compound	symmetry	case	theory	remark	atomic volume [Å3/atom]	expt.
VTa2Nb2	C2/m	-	DFT (LDA)	-	16	-
NaLuPo2	R-3m	+2.4% uniaxial strain along [11-20]	DFT (PBEsol)	-	32	-
trirutile-type MgTa2O6	-	ε_biax = +1.5% in the (001) plane	DFT (PBEsol)	-	12	unstrained MgTa2O6 (P42/mnm): volume 11.38 Å³/atom (diffraction)
SrRuO4F	C2/m	-	DFT (LDA)	-	18	-
CaWSe4	I41/a	-	DFT (r2SCAN)	-	28	-
MgNi2P2	I4/mmm	-	DFT (PBEsol)	-	13	-
Zr6NiIn2	P-62m	-	DFT (r2SCAN)	-	22	-
In2Ga	C2/m	-	DFT (PBEsol)	-	23	-
TiTaNb2C2	P3m1	-	r²SCAN+rVV10	-	14	-
Ti3S3Se2Te	R3	+1.2% uniaxial deformation along [0001]	r²SCAN+D3(BJ)	-	22	-
BeZn3O4	P-4m2	-	DFT (PBEsol)	-	10	-
Ag2ZnSiTe4	I-4	-	DFT (PBEsol)	-	29	-
Cs2Rb2AuIBr2	Cmmm	-	PET-MAD-S 1.6+D3(BJ) (machine-learned potential)	-	46	-
La2CaSnO6	R-3	-	PET-OMAD-S (machine-learned potential)	-	15	-
CsLiTeBrCl5	P1	-	DFT (r2SCAN)	-	34	-
MgCdAs4	P2221	2 + 2 superlattice	PET-OMat-S (machine-learned potential)	-	26	-
Zr3S3Se2Te	P3m1	-	HSE06+D3(BJ)	-	23	-
GaBNP	Pmc21	-	BEEF-vdW	-	12	-
Mg2Mn5STe6	R3m	-	PET-OMat-S (machine-learned potential)	not the ground state	31	-
Ru2Ge	Fm-3m	-	DFT (r2SCAN)	-	16	-
HfZrAuZn	P4mm	-	DFT (PBEsol)	-	18	-
VCrB2	Amm2	at 5 GPa	GAM	-	8	-
LaLu3Se4F4	Imm2	-	hybrid DFT (HSE06)	-	22	-
In2GaBBi2Sb2	Pmm2	-	hybrid DFT (HSE06)	-	30	-